DFT results

NaAlGe (P4/nmm) was studied in r2SCAN+rVV10, where its volume equals 20.9 Å³ per atom. Measurements on NaAlGe (P4/nmm) find a volume of 21.46 Å³/atom (diffraction).